When KYZr2O6 in P4/mmm is calculated with WC (remark: doubtful: it includes the strain energy of another functional's geometry), the formation enthalpy is -3.24 eV/atom.

In the lab, SiC (F-43m) shows a = 4.348 Å (cubic) and a density of 3.21 g/cm³ (3C). We ran DFT (PBE) on 3C-SiC in F-43m and found that its cell length a is 4.386 Å, its density is 3.156 g/cc, its ⟨d_NN⟩ is 1.899 Å, its shortest C–X distance (X in the first shell) is 1.899 Å and its longest C bond length in the first coordination shell is 1.899 Å.

We ran DFT (r2SCAN) on OsIrS4 in P2/m and found that its N(E) within ~0.2 eV of E_F is 0.847 states/eV per atom.

When Ti3Co3GeSi2 in P-62m is calculated with PET-OMat-S (machine-learned potential), the volume per atom is 13.3 Å3/atom.

As measured, Sn (I41/amd) has a volume of 27.05 Å³/atom (diffraction). We ran revPBE+D3(BJ) on fcc Sn and found that its volume per atom is 26.5 Å3/atom.

When a sheet of SnBiSbTe4 (-1% biaxial strain in its plane) is calculated with DFT (PBEsol), the E_strained − E_unstrained is 1.505 meV atom⁻¹ and the average in-plane stress σ_2D (+ tensile, − compressive) is -1.021 N/m.

When GeBiSbTe4 in C2/m is calculated with DFT (r2SCAN) (remark: doubtful: it includes the strain energy of another functional's geometry), the formation enthalpy is 0.04 eV/atom.

In the lab, PbTiO3 (P4mm) shows a volume of 12.67 Å³/atom (158 K, diffraction). We ran DFT (PBEsol) on cubic PbTiO3 in Pm-3m (relaxed from Pmmm) and found that its volume per atom is 12.2 Å3/atom.